## K5Ag3 (space group P3m1, #156)
PBEsol results
DOS within ~0.2 eV of E_F: 0.525 states/eV per atom

## HfSe2 (hafnium(IV) selenide), nanosheet
PBE results
unit-cell edge length a: 3.773 Å
mean distance to the closest neighbouring atom: 2.689 Å
thickness between the outermost atoms: 3.151 Å

## Pb2SnTiO6 (space group Pmm2), +2.25% shear strain between [100] and [001]
HSE06 results
computed band gap: 3.09 eV

## brookite titanium(IV) oxide, biaxial ε_∥ = +1.6%, (010) plane
PBE+U results
CBM effective mass: 1.38 mₑ
measured: unstrained TiO2 (anatase, I41/amd): electron mass = 1 m_e (smallest effective mass, slightly oxygen-deficient)

## CrMoN2 (space group Pmm2, #25)
PBEsol results
V/N: 8.9 Å^3/atom

## Ge4ScBi3Te10 (space group Pm, #6)
r2SCAN results
V/N: 32.7 Å^3/atom

## Cu2O (space group Pn-3m)
r2SCAN results
remark: without LO-TO splitting
highest optical phonon frequency at Γ: 654 cm⁻¹
measured: highest zone-centre phonon = 637 cm⁻¹ (Γ4- (Γ15-) mode)

## PdBr2 (palladous bromide) (space group C2/c, #15), [001]–[010] shear strain: +1.2%
LDA results
computed band gap: 0.23 eV

## full-Heusler MnFe2Si
WC results
net spin moment: 0.75 μB per atom
measured: saturation moment per atom = 0.625 μB (isothermal magnetization at 100 K)

## Ga5AlAs6 (space group R3, #146), biaxial ε_∥ = +1.2%, (0001) plane
PBE results
unit-cell edge length a: 7.121 Å
c: 19.99 Å
ρ_calc: 4.684 g/cc
mean distance to the closest neighbouring atom: 2.505 Å
shortest Al–X distance (X in the first shell): 2.498 Å
maximum first-shell Al–neighbour separation r_max: 2.501 Å

## Li2CdSiSe4 (space group I-4)
PBE+D3(BJ) results
formation enthalpy: -0.81 eV atom⁻¹

## In4Al3P3As4 (space group R3m, #160), biaxial ε_∥ = -0.5%, (0001) plane
PBE results
V/N: 25.6 Å^3/atom

## ZnO (space group P42/mnm)
PBE results
remark: doubtful
static dielectric constant: 10.3
measured: ZnO (wurtzite, P63mc): static permittivity = 8.5 (298 K)

## Ca3NbO4 (space group Pm-3m, #221)
PBEsol results
bulk modulus B: 149 GPa

## WTi3C4 (space group R-3m, #166)
SCAN results
DOS within ~0.2 eV of E_F: 0.239 states/eV per atom

## Pb3ZrSn2O9 (space group P-3m1, #164), cell parameters taken from Pb3ZrTi2O9
r²SCAN+rVV10 results
computed smallest direct gap: 3.142 eV

## Sn3Zr3N8 (space group Imm2, #44)
MACE-MPA-0 (machine-learned potential) results
formation enthalpy: -0.57 eV atom⁻¹

## InGa7Se4S4 (space group Cm, #8), [010] axis strained uniaxially by +1%
PBE+D3(BJ) results
strain energy per atom: 0.512 meV atom⁻¹
applied uniaxial stress (σ > 0 for tension): 0.845 GPa

## PbSiGe2 (space group P-4m2, #115), biaxial ε_∥ = +1%, (001) plane
LDA results
DOS within ~0.2 eV of E_F: 0.099 states/eV per atom
strain energy per atom: 1.618 meV atom⁻¹
avg. in-plane stress (+ = tension): 1.058 GPa

## ZnSe (zinc monoselenide) (space group F-43m, #216), cell parameters taken from ZnS
PBEsol results
Voigt-Reuss-Hill Poisson ratio ν_VRH: 0.407
polycrystalline longitudinal elastic wave velocity v_l: 5.019 km/s
transverse sound velocity v_t of the polycrystalline aggregate: 1.991 km/s
θ_D from elastic constants: 250.6 K
measured: unstrained ZnSe (cubic, F-43m): Debye temperature = 270 K (single crystal); unstrained ZnSe (sphalerite, F-43m): Poisson's ratio = 0.28 (CVD material)

## anatase-type tin(IV) oxide, biaxial ε_∥ = -3%, (100) plane
PBE results
computed smallest direct gap: 2.339 eV
measured: unstrained SnO2 (rutile, P42/mnm): band gap = 3.7 eV (0 K)

## CuPt-ordered In2PAs, [0001] axis strained uniaxially by -0.5%
GFN1-xTB (tight binding) results
strain energy per atom: 0.155 meV atom⁻¹
applied uniaxial stress (σ > 0 for tension): -0.349 GPa

## AgLiS (space group Cmcm, #63)
PBE+D3(BJ) results
V/N: 17.6 Å^3/atom

## Na2H2AsI (space group Pm)
PBE results
mean first-shell distance at the As site: 1.550 Å